Simulation summary

Q: What does r2SCAN give for Lu3N2 [R-3m]?
A: The heat of formation is -1.6 eV atom⁻¹.

Q: What does r2SCAN+rVV10 give for beta-Zn2SeO3Cl2?
A: The heat of formation is -1.3 eV atom⁻¹.

Task: estimate the r2SCAN result for MoNbCsO6 [Ima2, orthorhombic].
Answer: heat of formation -2.5 eV atom⁻¹

Task: estimate the r2SCAN result for Cs2HF [Fm-3m].
Answer: heat of formation -1.5 eV atom⁻¹

Task: estimate the vdW-DF-cx result for NbSiSb [P4/nmm, tetragonal].
Answer: heat of formation -0.5 eV atom⁻¹

Q: What does r2SCAN give for Zn2MgP2 [Pmn21, orthorhombic]?
A: The heat of formation is -0.5 eV atom⁻¹.

Task: estimate the r2SCAN result for Fe3V3H [P4/mmm, tetragonal].
Answer: heat of formation -0.1 eV atom⁻¹

Q: What does r2SCAN give for ZrPCl [Pmmn]?
A: The heat of formation is -1.5 eV atom⁻¹.

Q: What does r2SCAN give for tetraberyllium boride [P4/nmm, tetragonal]?
A: The heat of formation is 0.0 eV atom⁻¹.
Experiment gives Be4B (P4/nmm) a formation enthalpy of -18.8 kcal/mol (298 K).

Task: estimate the r2SCAN result for Ba6Na23B30 [P4/mmm, tetragonal].
Answer: heat of formation -0.3 eV atom⁻¹

Q: What does r2SCAN give for SnPd2Mg2 [R-3m, rhombohedral]?
A: The heat of formation is -0.6 eV atom⁻¹.

Q: What does r2SCAN give for Mo2CoB4 [Immm]?
A: The heat of formation is -0.2 eV atom⁻¹.

Q: What does r2SCAN give for Be2ScP2 [P-3m1, trigonal]?
A: The heat of formation is -0.8 eV atom⁻¹.

Task: estimate the r2SCAN result for beta-thorium dicarbide.
Answer: heat of formation 0.0 eV atom⁻¹
In experiments on ThC2 (monoclinic, C2/c), the formation enthalpy is -117.2 kJ/mol, or -0.4049 eV/atom (298 K).

Q: What does r2SCAN+U give for monoclinic lithium manganese dioxide?
A: The heat of formation is -2.2 eV atom⁻¹.
Experimentally, LiMnO2 (Pmmn) has a formation enthalpy of -839.4 kJ/mol (powder, 300 K).

Q: What does r2SCAN+rVV10 give for SnThSb [P4/nmm, tetragonal]?
A: The heat of formation is -0.8 eV atom⁻¹.